First-principles data

Task: estimate the LDA (VWN) result for trigonal Sn2SSeTe2 (space group No. 156) (+2% biaxial strain in the (0001) plane, other dimensions held).
Answer: theoretical energy gap 0.0 eV

Q: What does r²SCAN+rVV10 give for trigonal PtVS3Te (space group No. 156)?
A: The softest optical mode frequency at q = 0 (negative if unstable) is 24.61 cm⁻¹.

Q: What does r²SCAN+SOC give for AgAlTe2 (space group I-42d)?
A: The atomic volume is 31 Å³/atom.
In the lab, it shows a volume of 29.31 Å³/atom (diffraction).

Task: estimate the HISS result for monoclinic GaPt2CaSr (space group No. 5).
Answer: electronic density of states near the Fermi level (within about 0.4 eV) 0.314 states/eV per atom and enthalpy of mixing ΔH_mix from the Immm end members Ca2Pt2Ga and Sr2Pt2Ga 6.612 meV atom⁻¹

Task: estimate the DFT-r2SCAN result for Mg2Si (space group Fm-3m) (+1.2% uniaxial strain along [001]).
Answer: ΔE vs. the undeformed cell 1.140 meV atom⁻¹ and stress along the uniaxial loading direction (positive for tension) 1.430 GPa

Task: estimate the DFT-r2SCAN result for tetragonal SnBeP2 (space group No. 122) (remark: without LO-TO splitting).
Answer: maximum zone-center phonon frequency (no LO-TO splitting) 566 cm⁻¹

Task: estimate the N12 result for cubic NbNaF6 (space group No. 225).
Answer: atomic volume 18 Å³/atom

Task: estimate the r²SCAN+D4 result for PoAlGaO4 (space group I-4m2).
Answer: atomic volume 19 Å³/atom

Task: estimate the Stillinger-Weber (force field) result for 15R-ZnS (+0.8% biaxial strain in the (0001) plane).
Answer: atomic volume 20 Å³/atom
In experiments on unstrained ZnS (15-layer polytype, R3m), the volume is 19.85 Å³/atom (diffraction).

Q: What does r²SCAN+D3(BJ) give for epsilon-InSe (space group No. 187) (-1% uniaxial strain along [0001])?
A: The softest optical mode frequency at q = 0 (negative if unstable) is 19.22 cm⁻¹.

Task: estimate the DFT-HSE06 result for trigonal Mg4STe3 (space group No. 156).
Answer: theoretical energy gap 2.7 eV

Q: What does optB88-vdW give for tetragonal Mg4CsP2As (space group No. 123)?
A: The formation energy from the elements is -0.8 eV/atom.

Task: estimate the rVV10 result for monoclinic HgMg2I6 (space group No. 12).
Answer: formation energy from the elements -1.1 eV/atom

Q: What does DFT (LDA) give for monoclinic Ti2SSe3 (space group No. 12) (remark: doubtful: it includes the strain energy of another functional's geometry)?
A: The formation energy from the elements is -1.3 eV/atom.

Q: What does AM05 give for rhombohedral Ag2MgBa (space group No. 166) (remark: without LO-TO splitting)?
A: The maximum zone-center phonon frequency (no LO-TO splitting) is 250 cm⁻¹.

Q: What does DFT-HSE06 give for tetragonal AlInCu2Se4 (space group No. 82) (+1.5% biaxial strain in the (001) plane) (remark: without LO-TO splitting)?
A: The maximum zone-center phonon frequency (no LO-TO splitting) is 347 cm⁻¹.